{"formula": "fcc Pt", "xc": "DFT (PBE)", "K0 [GPa]": 245, "expt.": "bulk modulus 280.1 GPa (single crystal, adiabatic)"}